h-yttrium manganite in P6_3cm, cell and ions relaxed in r2SCAN+U by PBE0 → computed electronic band gap 3.4 eV; vs expt.: optical gap 1.35 eV (powder, absorption edge)
francisite (BiCu3O2(SeO3)2Cl) by HSEsol → computed electronic band gap 3.1 eV
matlockite-type barium fluorochloride in P4/nmm by vdW-DF2 → isotropic modulus of rigidity 19.0 GPa, polycrystalline elastic modulus E 49.7 GPa, isotropic transverse contraction ratio 0.308, elastic stiffness coefficient c11 70.5 GPa, elastic stiffness coefficient c12 24.3 GPa, elastic stiffness coefficient c13 34.1 GPa; vs expt.: C11 71.9 GPa (sound velocities), C12 28.2 GPa (sound velocities), C13 31.9 GPa (sound velocities)
α-thallium by MS2 → lattice parameter a 3.459 Å, lattice parameter c 5.499 Å; vs expt.: a = 3.46 Å (hex)
Li(H2SeO3)(HSeO3) in Pc by PBE → lattice parameter a 5.569 Å, cell parameter along the b axis 8.493 Å, lattice parameter c 7.197 Å, interaxial angle β 122.78 degrees
CaBi2 in Cmcm by PBE0 → θD 150 K; vs expt.: Debye temperature 157 K (orthorhombic ZrSi2 type, single crystal, calorimetric, low-temperature specific heat in 500 Oe)
face-centered cubic silver by HSE06+D3 → θD 246 K; vs expt.: Debye temperature 216 K (290 K, from elastic constants)
ilmenite-type cobalt titanate, cell and ions relaxed in r2SCAN+U by r2SCAN0 → computed minimum direct band gap 4.86 eV